First-principles data

DFT (PBEsol) run on cubic barium metaplumbate finished: density ρ = 8.287 g/cm^3, ⟨d_NN⟩ = 2.320 Å, cell parameter a = 4.285 Å, average distance from the Pb site to its 6 nearest neighbors = 2.142 Å [experimental value: density 8.3 g/cm³ (perovskite), a = 4.273 Å (cubic perovskite)]
DFT (PBEsol) run on tetragonal NiPd5Si3 [I-4m2], -1.5% uniaxial strain along [100], other dimensions held finished: theoretical energy band gap = 0.0 eV
DFT (r2SCAN) run on orthorhombic Au3PSe4 [Pmn21] finished: volume per atom = 25 Å³/atom
r2SCAN+D3(BJ) run on LiAgAl2Se4 [I-4] finished: volume per atom = 23 Å³/atom
MACE-MPA-0 (machine-learned potential) run on tetragonal MoCo2Cu [I4/mmm] finished: lowest ω_opt(Γ) (< 0 if imaginary) = 163.0 1/cm
DFT (PBEsol) run on η-AuSn4 [Ccce] finished: N(E) within ~0.2 eV of E_F = 0.442 states/eV per atom
DFT (r2SCAN) run on Tl2S [P-3m1] finished: incompressibility = 14 GPa
SCAN run on cubic KHgH3 [Pm-3m] (remark: doubtful: it includes the strain energy of another functional's geometry) finished: ΔE_f = 0.0 eV atom⁻¹
DFT (PBEsol) run on orthorhombic SrCaSnP2 [Cmc21] finished: volume per atom = 26 Å³/atom
hybrid DFT (HSE06) run on In3S4 [Cmmm], -3% uniaxial strain along [010], other dimensions held finished: theoretical energy band gap = 0.0 eV
hybrid DFT (HSE06) run on SrCdF4 [I41/a], on the lattice of SrZnF4 finished: theoretical E_g (direct) = 6.535 eV
SevenNet-l3i5 (machine-learned potential) run on orthorhombic Ni6Pd2Sn3Sb [Pmm2], +0.5% uniaxial strain along [001] finished: total energy per atom referenced to zero strain = 0.142 meV atom⁻¹, axial stress under uniaxial loading (tensile positive) = 0.563 GPa
DFT (r2SCAN) run on CaGaF5 [C2/m] (remark: doubtful) finished: hole effective mass (harmonic mean over directions) = 6.998 m₀
DFT (r2SCAN) run on ZnIn2GeO6 [P4/mmm] finished: ΔE_f = -1.2 eV atom⁻¹
MACE-MPA-0 (machine-learned potential) run on tetragonal LaPt2Zn2 [P4/mmm] finished: C44 = 30.50 GPa, Hill-averaged Poisson ratio = 0.362, longitudinal sound velocity v_l (polycrystalline) = 3.512 km s⁻¹, polycrystalline shear wave velocity = 1.634 km s⁻¹, θ_D from elastic constants = 202.1 K
mBEEF run on tetragonal Pt2Ti3Al5 [P4/mmm] (remark: doubtful: it includes the strain energy of another functional's geometry) finished: ΔE_f = -0.8 eV atom⁻¹
PET-MAD-S 1.6+D3(BJ) (machine-learned potential) run on triclinic nitrogen dioxide (NO2) [P-1] finished: volume per atom = 13 Å³/atom [experimental value: NO2 (P21/c): volume 13.54 Å³/atom (228 K, diffraction)]
DFT (PBEsol) run on tetragonal Al2Ni [I41/amd] finished: volume per atom = 14 Å³/atom
DFT (r2SCAN) run on hexagonal Hf3IrPdIn3 [P-6], +2% biaxial strain in the (11-20) plane finished: unit-cell edge length c = 3.380 Å, density ρ = 12.04 g/cm^3, ⟨d_NN⟩ = 2.797 Å, minimum first-shell coordination distance d_min of Ir = 2.713 Å, first-shell Ir bond distance (max.) = 3.380 Å, (11-20) out-of-plane strain = -1.764 %
TASK run on triclinic C10H12N4O5Se [P1] (remark: doubtful) finished: hole effective mass (harmonic mean over directions) = 4.951 m₀
DFT (r2SCAN) run on orthorhombic CuAu3Ag2In4Sn2 [Amm2] finished: density ρ = 9.681 g/cm^3, ⟨d_NN⟩ = 2.733 Å, cell parameter a = 4.648 Å, b = 9.159 Å, unit-cell edge length c = 12.63 Å
hybrid DFT (HSE06) run on tetragonal HfPtMn [I4mm] finished: theoretical energy band gap = 0.0 eV
DFT (PBEsol) run on tetragonal Cs2WCl4I2 [I4/mmm] finished: N(E) within ~0.2 eV of E_F = 1.269 states/eV per atom
hybrid DFT (HSE06) run on rhombohedral YSc3O6 [R-3] finished: theoretical energy band gap = 5.9 eV